With AM05, we obtain for HgCdSeTe in R3m, No. 160 a computed band-gap energy of 0.0 eV.

With r²SCAN+D3(BJ), we obtain for Sn3S2Se4 in P3m1, No. 156 ([1-100] axis strained by +1.5%, remaining dimensions unchanged) a CBM effective mass of 0.37 mₑ.

With DFT-PBEsol, we obtain for lithium ruthenium silicide (LiRu3Si2) in P6/mmm, No. 191 a net magnetization of 0.2 Bohr magnetons per atom.

Calculations on lutetium indium gallium oxide (Lu2InGaO6) in P-3m1, No. 164 with MACE-MPA-0 (machine-learned potential) (remark: without LO-TO splitting) yield a maximum zone-center phonon frequency (no LO-TO splitting) of 627 1/cm.

Calculations on sodium phosphide (Na3P) in Fm-3m, No. 225 with HSE03 yield a computed band-gap energy of 1.2 eV.

With DFT-PBE, we obtain for intermetallic Al2Nb in P6/mmm, No. 191 (same cell size and shape as Al2Mo) a DOS within ~0.2 eV of E_F of 0.519 states/eV per atom and a ⟨v_F⟩ of 4.928 10⁵ m/s.

With LAK, we obtain for Tl6SiGeF14 in Cmmm, No. 65 (at 3 gigapascals) a computed minimum direct energy gap of 3.902 eV.

With SevenNet-l3i5 (machine-learned potential), we obtain for lead titanium tin oxide (Pb2TiSnO6) in P4/mmm, No. 123 (remark: without LO-TO splitting) a maximum zone-center phonon frequency (no LO-TO splitting) of 733 1/cm.

Calculations on HfSiC2 in P3m1, No. 156 (P3m1-ordered, unlike-pair fraction 12%) with DFT-PBEsol yield a formation energy of -0.1 eV atom⁻¹.

With DFT-PBEsol, we obtain for cubic GeTe in Fm-3m, No. 225 a V/N of 26 A^3/atom. Experiment gives it a volume of 27.27 Å³/atom (diffraction).

Calculations on SnGeSe2 in Cmc21 (+1.6% biaxial strain in the (100) plane) with rev-vdW-DF2 yield a V/N of 26 A^3/atom.

With DFT-PBEsol, we obtain for a 2D sheet of BiSb3Se3Te3 (under an in-plane biaxial strain of +2.4%) a computed minimum direct energy gap of 0.785 eV.

With WC, we obtain for silver selenide (Ag2Se) in Pn-3m, No. 224 a V/N of 29 A^3/atom. Measurements on Ag2Se (P212121) find a volume of 19.80 Å³/atom (diffraction).

With PET-OMat-S (machine-learned potential), we obtain for intermetallic IrNi2Cu2 in R-3m, No. 166 a lowest Γ-point phonon frequency excluding acoustic modes (imaginary reported as negative) of 70.69 1/cm.

Calculations on intermetallic Mn3CoNi8 in P4/mmm, No. 123 with MEAM (force field) yield a V/N of 11 A^3/atom.

With AM05, we obtain for Ga3PAs2 in P3m1, No. 156 (same cell size and shape as Al3PAs2) a computed band-gap energy of 1.0 eV.

With PBE+D3(BJ), we obtain for ordered GaTe0.5Se0.5 in P-6m2, No. 187 (uniaxial [11-20] strain of -1.6%) a CBM effective mass of 0.07 mₑ.

With PBE0@PBE, we obtain for ordered InSe0.75S0.25 in P-6m2, No. 187 a computed band-gap energy of 1.7 eV.

Calculations on Al5B2As7 in R3m, No. 160 with DFT-PBEsol yield a formation energy of -0.1 eV atom⁻¹.

Calculations on Cs2PtH6 in Fm-3m with vdW-DF yield a V/N of 21 A^3/atom.

Calculations on a 2D sheet of tin oxide (SnO2) (-1% in-plane uniaxial strain perpendicular to the shortest lattice vector) with rSCAN (remark: doubtful) yield a hole conductivity effective mass (directional harmonic mean) of 3.594 mₑ.

Calculations on zirconium niobium silicide (ZrNbSi2) in Pmmm, No. 47 (same cell size and shape as ZrHfSi2) with DFT (LDA) yield a computed band-gap energy of 0.0 eV.

Calculations on α-quartz BeF2 in P3121, No. 152 with DFT-PBEsol yield a static dielectric constant of 3.

With DFT-PBEsol, we obtain for Ba3Si6N4O9 in P3, No. 143 (-3% (0001) biaxial strain) (remark: doubtful) a hole conductivity effective mass (directional harmonic mean) of 7.831 mₑ.